Simulation summary

formula	symmetry	system	functional	remark	result	experiment
Bi2VO5	Ama2	-	r2SCAN+U	-	average volume per atom 14 A^3/atom	-
Ba3Bi2O6	I4/mmm	-	HSE06, with r2SCAN's spin-orbit correction	-	calculated bandgap of the PV cell absorber 1.04 eV	-
Gd3CuO6	P-1	-	r2SCAN+U	-	density ρ 7.84 g/cm^3; energy relative to competing phases 27 meV per atom	-
HgAg₂GeSe₄	P1	-	HSE06	-	calculated band-gap energy 1.2 eV	-
K2NiF4-type distrontium titanate	-	-	DD-r2SCANH with spin-orbit coupling	-	offset of the lowest direct gap above the band gap computed with DD-r²SCANH 0.16 eV	-
half-Heusler SnPtTi	-	-	r2SCAN+rVV10	-	density ρ 10.23 g/cm^3; E_coh 5.77 eV per atom	-
ferrous oxide (FeO)	C2/c	-	derived from the RPA on the spins' coupling (on r2SCAN+U's orbitals)	-	RPA energy of the ferromagnetic state relative to the most stable antiparallel order 22 meV per magnetic atom	-
yttrium monoaluminate (YAlO₃)	Pnma	-	r²SCAN	-	magnetization M 0.0 Bohr magnetons per atom	-
quadruple perovskite Fe₄Cu₃SrO₁₂	Im3̄	-	r²SCAN	-	average volume per atom 10 A^3/atom	-
Al	Fm-3m	-	r²SCAN	-	average volume per atom 16 A^3/atom	volume = 16.60 Å³/atom (diffraction)
PtGeSe	Pca2₁	-	HSEsol	-	average volume per atom 18 A^3/atom	volume = 18.24 Å³/atom (diffraction)
CoMnSi₂	P2₁	-	r²SCAN	-	density ρ 6.35 g/cm^3; energy relative to competing phases 51 meV per atom; E_coh 4.69 eV per atom; density of states at the Fermi energy 0.30 per eV per atom	-
monticellite (calcium magnesium orthosilicate)	Pnma	-	diffusion Monte Carlo on cohesion (with LDA's fixed nodes, against r2SCAN)	-	ΔE_coh (DMC − DFT) -0.01 eV per atom	-
AlLaSi₂	P3̄m1	(101̄3) slab	r²SCAN	-	E_vac − EF 3.9 eV	-
GaBeCuSe₃	Cm	-	HSE06	-	calculated Eg^dir 1.79 eV; calculated band gap including spin-orbit coupling 1.77 eV	-
Mg₆SiO₈	Fm3̄m	-	an optimally tuned hybrid (PBE-based)	-	calculated band gap indirectness (E_dir − Eg) from the optimally tuned hybrid 0.02 eV; tuned short-range exact-exchange mixing parameter 34.5 %; mean-square spread of the Wannier orbital chosen for optimal tuning 0.85 Å²	-
CaAl2O4	P21/m	-	HSE06	-	calculated Eg^dir 6.91 eV	-
Ruddlesden–Popper Zr₂Ba₃O₇	-	-	diffusion Monte Carlo on cohesion (with LDA's fixed nodes)	-	diffusion Monte Carlo cohesive energy 6.59 eV per atom	-
Sc₂GeSe	R3̄m	-	r²SCAN	-	average volume per atom 21 A^3/atom	-
HgMgSi₂As₄	I4̄	-	AFQMC on cohesion (against r2SCAN)	-	auxiliary-field quantum Monte Carlo correction to the cohesive energy 0.04 eV per atom	-
Co₅Fe₄	I4/mmm	-	r²SCAN	-	magnetization M 2.3 Bohr magnetons per atom	-
In₂MgGeN₄	I4̄2m	-	r²SCAN	-	average volume per atom 14 A^3/atom	-
yttrium sesquiselenide (Y₂Se₃)	Fddd	-	r2SCAN+rVV10	-	magnetization M 0.0 Bohr magnetons per atom	-
NiGaSn	Pnma	double counting: fixed, bands: pbesol, kelvin: 600	PBEsol+DMFT at 600 K with a fixed double counting, paramagnetic	-	DMFT gap in the paramagnetic phase 0.0 eV; correlation-induced mass enhancement calculated with DMFT 1.13; linear specific-heat coefficient γ (DMFT, per f.u.) 2.2 mJ/(mol K²); maximum persistent local magnetic moment along one axis in the paramagnetic state (DMFT) 0.04 μ_B; largest instantaneous local magnetic moment along one axis from DMFT 0.96 μ_B	-
TaFeTe₃	P2₁/m	-	r2SCAN+rVV10	-	stabilisation energy of the lowest-energy order found (collinear or non-collinear) with respect to the candidate's own magnetic order 4.4 meV per magnetic atom; non-collinear energy gain ΔE at fixed cell and atomic positions 0.0 meV per magnetic atom; stabilisation energy of non-collinear magnetic order with respect to the lowest-energy collinear order 4.4 meV per magnetic atom; energy gain of the most stable spin configuration, collinear or otherwise, over ferromagnetic alignment 96 meV per magnetic atom	-
Sr2AuIn5	Cmcm	-	r²SCAN	-	density ρ 6.97 g/cm^3; energy relative to competing phases 57 meV per atom; E_coh 2.90 eV per atom; density of states at the Fermi energy 0.37 per eV per atom	-
CaAlO₄B	Ccc2	-	r²SCAN	-	magnetization M 0.0 Bohr magnetons per atom	-
half-Heusler BiNiY	-	(100) slab, no spin	PBEsol	may be polar	surface energy σ 1.3 J/m2	-
beta-BiCsS₂	-	(001) slab	r2SCAN+rVV10	-	surface energy σ 0.4 J/m2	-
Li₂CoC₂O₆	Fdd2	-	r²SCAN	-	formation energy from the elements -1.7 eV per atom	-
Co₃Fe	Pm3̄m	(110) slab	r²SCAN	-	surface energy σ 2.7 J/m2	-
stibnite-type bismuth trisulfide	-	(100) slab	r2SCAN+rVV10	-	IP 5.8 eV	-